First-principles data

formula, space group, case, theory, result, measured
yttrium(III) selenide, R-3c, -, HSE06, calculated min. direct gap 3.119 eV; harmonic mean of the directional hole effective masses 0.449 m_0; modulus of rigidity (Hill average) 23.37 GPa; Young's modulus E in the Hill approximation 62.43 GPa; elastic stiffness coefficient c11 93.54 GPa; elastic stiffness coefficient c12 53.28 GPa, -
gamma-gallium selenide, R3m, -, r²SCAN+rVV10, calculated min. direct gap 1.399 eV, band gap 2.0 eV
ordered In0.6Al0.4As0.2Sb0.8, R3m, +1% biaxial strain in the (10-10) plane, HSE06, calculated min. direct gap 0.203 eV, -
Cs2AgBiBr6, Fm-3m, "+1.5% biaxial strain in the (001) plane, other dimensions held", HSE06, calculated min. direct gap 3.255 eV; strain energy Es 2.146 meV per atom; mean in-plane stress σ∥ (positive = tensile) 0.619 GPa, "Cs2AgBiBr6 (Fm-3m): smallest direct gap 2.5 eV (film, optical absorption)"
calcium aluminum telluride CaAl2Te4, P4/nbm, -0.5% biaxial strain in the (001) plane, LDA, calculated min. direct gap 1.354 eV, -
barium magnesium arsenide BaMg2As2, I4/mmm, -, HSE06, calculated min. direct gap 1.780 eV, -
zinc silicon phosphide, Pna21, -, HISS, calculated min. direct gap 2.546 eV, "ZnSiP2 (chalcopyrite, I-42d): smallest direct gap 2.96 eV (298 K, at Gamma)"
zinc-blende boron phosphide, -, +3% shear strain between [110] and [001], AM05, calculated min. direct gap 2.946 eV, "BP (F-43m): smallest direct gap 4.25 eV (film, photo- and electroreflectance)"
BeCuP, F-43m, -, TPSS, calculated min. direct gap 1.795 eV, -
sodium hexachlorozirconate, R-3, -, HISS+SOC, calculated min. direct gap 5.727 eV, -
LuAlNb2O8, Cm, -, r²SCAN, calculated min. direct gap 3.770 eV, -
Cd2Zn5O7, R3m, -, HSE06, calculated min. direct gap 1.056 eV, -
MgZnSe2, Pmma, -, r²SCAN, calculated min. direct gap 2.182 eV, -
PbGe2S2Se, Cmc21, on the lattice of PbSn2S2Se, GGA-PBEsol, calculated min. direct gap 0.978 eV, -
Sr2AlO3H, I4mm, -, HSE12s, calculated min. direct gap 6.190 eV, -
lithium silver iodide LiAg3I4, I-42m, +1% biaxial strain in the (001) plane, HISS+SOC, calculated min. direct gap 3.185 eV, -
YAlPAs, P3m1, -, M06-2X, calculated min. direct gap 3.943 eV, -
K2HgSiSe4, I-42m, +1.2% uniaxial strain along [001], HSE06, calculated min. direct gap 2.792 eV, -
lutetium lead iodide Lu2PbI2, R-3m, "-2.25% biaxial strain in the (0001) plane, other dimensions held", HISS, calculated min. direct gap 1.090 eV, -
ordered Mg0.5Cd0.5Se, I-42d, -, HSE06, calculated min. direct gap 2.539 eV, -
Au4Sn2Se3STe2, P1, on the lattice of Ag4Sn2Se3STe2, GGA-PBEsol, calculated min. direct gap 0.825 eV, -
SnPb3SeTe3, R3m, -, r²SCAN, calculated min. direct gap 0.704 eV, -
copper cadmium iodide CuCdI3, C2/m, -, N12-SX, calculated min. direct gap 2.376 eV, -
K3Sc3Se2STe3, Cm, +1.6% uniaxial strain along [100], LDA (VWN), calculated min. direct gap 1.225 eV, -